Simulation summary

At the DFT-r2SCAN level, Lu substituting for Ba in 2H-BaNiO3 (P63/mmc) (1 in 6) shows a net μ_spin per cell of 1 μB and a largest on-site spin moment of 0.823 μB.
According to DFT-r2SCAN, Ag1 Al5 Ti4 (No. 123) has a calculated VBM–CBM gap of 0.0 eV.
According to MACE-MPA-0 (machine-learned potential), the (001) surface of SnGe3 (Cmcm) (6.3 Å film, hydrogen-capped) has a surface energy referenced to the bulk and molecular H2 of 0.357 J/m^2.
According to DFT-HSE06, the Hf_{Ti} defect in Ti1 V3 (No. 225) (1 in every 8 substituted) has a substitutional energy of 0.5 eV.
At the DFT-r2SCAN level, ordered AlP0.5As0.25Sb0.25 (No. 82) shows a unit cell dimension a of 5.705 Å and a c lattice constant of 11.34 Å.
According to PBEsol+DMFT, a (110) slab of Mg2 Mn1 S6 Sc2 (No. 12) (5.2 Å thick layer) has a maximum long-time d-shell magnetic moment in the paramagnetic phase of 4.775 μB and a max. instantaneous d moment of 4.798 μB.
At the rVV10 level, the V_{As}^0 defect in ordered HfAs0.5P0.5 (No. 194) (32 atoms per supercell, pure elements as reference) (remark: doubtful: it includes the strain energy of another functional's geometry) shows a formation energy of 3.5 eV.
According to DFT (LDA), the Ga_{Sn} defect (next to 6 S) in S2 Sn1 Te2 Zr1 (No. 156) (1 in every 8 substituted) (remark: doubtful: it includes the strain energy of another functional's geometry) has a substitutional energy of -0.1 eV.
According to revTPSS, a neutral Zn-on-Hg antisite in MgHgZn2Te4 (P3m1) (32-atom cell, from the pure elements) (remark: doubtful: it includes the strain energy of another functional's geometry) has a formation energy of -0.6 eV.
According to DFT (LDA), Bi substituting for Mn in CsMnCl3 (Pm-3m) (1 in 8) (remark: doubtful: it includes the strain energy of another functional's geometry) has a substitutional energy of 1.8 eV.
At the DFT-r2SCAN level, the (100) surface of YScSb (P4/nmm) (6.4 Å film) shows a calculated VBM–CBM gap of 0.0 eV.
At the DFT-PBEsol level, the Ga_{Ru}^0 defect (6-fold site) in Ga8 Ru3 Y3 (No. 12) (28-atom simulation cell) shows a N(E) within ~0.4 eV of EF of 0.508 states/eV per atom.
According to MS-B86bl, a two-dimensional (2D) nanosheet of ordered WSSe0.5Te0.5 (No. 8) (1-layer-thick film) (remark: doubtful) has a conduction band minimum below the vacuum level of 3.8 eV.
At the vdW-DF-cx level, the V_{Ti}^0 defect (site 3 of 3) in Al9 Mo3 Ti4 (No. 123) (32 atoms per supercell, pure elements as reference) (remark: doubtful: it includes the strain energy of another functional's geometry) shows a formation energy of 1.7 eV.
According to HISS, a film, in (010) orientation, of Al3 Cu1 Ru2 (parent-cubic {110} orientation, thickness of about 12 Å, with replacement of the outermost ruthenium by cobalt) has a calculated VBM–CBM gap of 0.0 eV.
At the DFT-r2SCAN level, the Pt_{Rh} defect (site 1 of 3) in B4 Ir3 Rh3 Sc2 (No. 10) (1 in every 6 substituted) shows a unit cell dimension a of 5.336 Å, a b-axis lattice constant of 3.087 Å, a c lattice constant of 9.320 Å, a mean distance between the dopant and its 4 nearest neighbours of 2.213 Å and a relative change in mean atomic volume of 0.663 %.
According to DFT-PBEsol, In1 Pd14 Zr1 (No. 123) has a N(E) within ~0.4 eV of EF of 1.068 states/eV per atom.
According to DFT-HSE06, a film, in (110) orientation, of Al1 Ca2 Sr1 (film thickness ~8 Å, plane indexed on the ordered lattice, Sc replacing the outermost Ca atoms) has a N(E) within ~0.2 eV of EF of 0.811 states/eV per atom.
According to BEEF-vdW, a sheet of HfSbS4 has a vacuum work function of 6.2 eV.
At the DFT-HSE06 level, a (101) slab of Mn1 Sb2 Sr1 (No. 129) (8.1 Å thick layer) (remark: not the ground state) shows a calculated VBM–CBM gap of 0.0 eV.
According to BEEF-vdW, Fe1 Mg2 Pd9 (No. 123) has a N(E) within ~0.4 eV of EF of 0.878 states/eV per atom, a spin polarization near EF of -18.65 % and a largest on-site spin moment of 3.191 μB.
According to DFT-r2SCAN, the Sr_{Ca} defect (20-fold site) in Au7 Ca3 Pd2 (No. 12) (1 in every 9 substituted) has a unit cell dimension a of 9.612 Å, a b-axis lattice constant of 5.549 Å, a c lattice constant of 9.723 Å, a mean distance between the dopant and its 20 nearest neighbours of 3.521 Å and a relative change in mean atomic volume of 0.496 %.
According to DFT-r2SCAN, Mg substituting for Si in TiSi2 (P3212) (1 in 18) has a unit cell dimension a of 4.741 Å, a c lattice constant of 6.603 Å, a mean distance between the dopant and its 10 nearest neighbours of 2.744 Å and a relative change in mean atomic volume of 2.148 %.
According to PET-OMAD-S (machine-learned potential), Al2 C1 Ta3 (No. 213) has an E_form of -0.5 eV atom⁻¹.
At the DFT (LDA) level, a (110) slab of rutile-type silicon(IV) oxide (8.9 Å thick layer) shows a calculated minimum direct energy gap of 3.647 eV. Experiment gives bulk SiO2 (P42/mnm) an optical gap of 8.75 eV (single crystal, 290 K, optical absorption threshold).
At the r²SCAN+rVV10 level, a sheet of AsP5 (Cm) (2 layers) (remark: doubtful) shows a conduction band minimum below the vacuum level of 4.3 eV.
According to optB88-vdW, the Ga_{Pb} defect in Pb1 Si3 (No. 115) (1 in every 8 substituted) has a N(E) within ~0.4 eV of EF of 0.207 states/eV per atom.
According to DFT-HSE06, In4 La1 Pd1 (No. 63) has a N(E) within ~0.4 eV of EF of 0.295 states/eV per atom.
According to HSE12s, the (100) surface of orthorhombic LuFeO3 (Pnma) (8.3 Å film) (remark: doubtful: it includes the strain energy of another functional's geometry) has a surface energy γ of 1.4 J/m^2.
At the MACE-MPA-0 (machine-learned potential) level, Cr1 Rh8 (No. 139) shows an E_form of -0.1 eV atom⁻¹.
At the DFT (LDA) level, a neutral N vacancy (next to 1 Al, 2 Ga and 1 Y) in YGaAl2N4 (Pm) (32-atom cell, from the pure elements) (remark: doubtful: it includes the strain energy of another functional's geometry) shows a formation energy of 3.5 eV.
According to DFT-PBEsol, the Y_{Mg}^0 defect in Cu1 Mg3 Pt1 Y3 Zn1 (No. 143) (27-atom simulation cell) has a N(E) within ~0.4 eV of EF of 0.777 states/eV per atom.